Simulation summary

Compound & Symmetry & Method & Atomic volume [Å3/atom] & lab value \\
\hline
CsCl-type CsAu & Pm-3m & r2SCAN+rVV10 & 37 & volume 38.60 Å³/atom (293 K, diffraction) \\